DFT results

RbAgClF₂ [I4/mcm]
functional: r2SCAN+rVV10
density: 4.50 g/cm³
energy above competing phases: 57 meV/atom
cohesive energy: 3.21 eV/atom
states at Fermi level: 0.19 per eV per atom

YBeB [P6₃/mmc]
functional: r²SCAN
density: 4.22 g/cm³
energy above competing phases: 135 meV/atom
cohesive energy: 4.95 eV/atom
states at Fermi level: 0.42 per eV per atom

Be₂BrF₃ [P2₁]
functional: r²SCAN
volume: 14.5 Å³ per atom

InSn₂Br₅ [I4/mcm]
functional: r²SCAN
holes' distance to the next band at their edge: 0.26 eV
electrons' least distance to the next band, among the states near their edge: 0.43 eV
holes' least distance to the next band, among the states near their edge: 0.10 eV
distance from the electrons' edge to the other spin's: 0.00 eV
distance from the holes' edge to the other spin's: 0.00 eV

t-Na₃SbS₄
functional: r2SCAN+rVV10
volume: 22.7 Å³ per atom
lab value: volume = 23.39 Å³/atom (diffraction)

RbW₂SbO₈ [P2/c]
functional: r2SCAN+rVV10
density: 6.10 g/cm³
energy above competing phases: 84 meV/atom
cohesive energy: 5.73 eV/atom

cubic BaF2 [Fm-3m]
functional: r²SCAN
density: 4.90 g/cm³
energy above competing phases: -1458 meV/atom
cohesive energy: 5.45 eV/atom
lab value: density = 4.886 g/cm³ (fluorite, 298 K, X-ray density), cohesive energy = 366.7 kcal/mol

RbTaO3 [P4mm]
functional: r²SCAN
formation energy: -2.83 eV per atom